Simulation summary

compound  space group  case  functional  remark  result  experiment
CaO6Ru2Sr  Amm2  +0.8% uniaxial strain along [001]  AM05  -  D(E) averaged from about 0.2 eV below to about 0.2 eV above EF 0.685 states/eV per atom  -
CoPt  Pm-3m  on the lattice of CoFe  DFT-PBEsol  -  magnetic moment 0.71 Bohr magnetons per atom  unstrained CoPt (P4/mmm): net moment 1.2 μB/atom
Mg  R-3m  -  DFT-PBE  -  D(E) averaged from about 0.2 eV below to about 0.2 eV above EF 0.399 states/eV per atom; E − E_hcp 5.21 meV/atom  -
Ba2NbO6Zr  P4/mmm  -  DFT-PBE  -  D(E) averaged from about 0.2 eV below to about 0.2 eV above EF 0.236 states/eV per atom  -
AlNi6Sn2  P-62m  -  DFT (LDA)  -  N(EF) 0.552 states/eV per atom  -
CsCl-type CoSi  -  -  DFT-r2SCAN  -  D(E) averaged from about 0.2 eV below to about 0.2 eV above EF 0.510 states/eV per atom; Fermi velocity averaged over the Fermi surface 2.794 10⁵ m/s; spin polarization P close to the Fermi level -64.09 %; largest single-site spin moment (m_max) 0.957 μB  -
FeCo3S8  R-3  -  DFT-PBE  -  average volume per atom 13.7 Å³ per atom  -
GeSeSnTe  Amm2  -0.75% biaxial strain in the (001) plane  DFT-PBEsol  -  unit cell dimension a 5.875 Å; length of lattice vector b 5.900 Å; c-axis length 17.88 Å; density ρ 6.396 g/cm³; mean nearest-neighbour distance 2.804 Å; shortest center-to-vertex distance in the Se coordination polyhedron 2.634 Å  -
CaCeFe2O6  R32  at 2 GPa  CHGNet 0.3.0 (machine-learned potential)  -  average volume per atom 11.6 Å³ per atom  -
K2MnGe2O6  C2221  -  DFT-r2SCAN  -  largest single-site spin moment (m_max) 4.470 μB  -
AgAuIn8  C222  -  WC  -  calculated band gap Eg 0.00 eV  -
Ba2FeNbO6  P4/mmm  +1.2% uniaxial strain along [001]  AM05+U  not the ground state  magnetic moment 0.50 Bohr magnetons per atom  -
CdO3Sn  C2/m  -1% biaxial strain in the (001) plane  DFT (LDA)  -  longest O bond length in the first coordination shell 2.185 Å; perpendicular strain ε⊥ along the (001) normal 1.616 %  -
GeMg6Se8Zn  C2/m  -  DFT (LDA)  -  directionally averaged hole effective mass (harmonic mean) 0.582 m_0  -
Ti  P6/mmm  -  DFT-r2SCAN  -  D(E) averaged from about 0.2 eV below to about 0.2 eV above EF 0.803 states/eV per atom; Fermi velocity averaged over the Fermi surface 2.254 10⁵ m/s  -
hcp Pd  P6_3/mmc  -  DFT-r2SCAN  -  average volume per atom 15.0 Å³ per atom  Pd (Fm-3m): volume 14.75 Å³/atom (diffraction)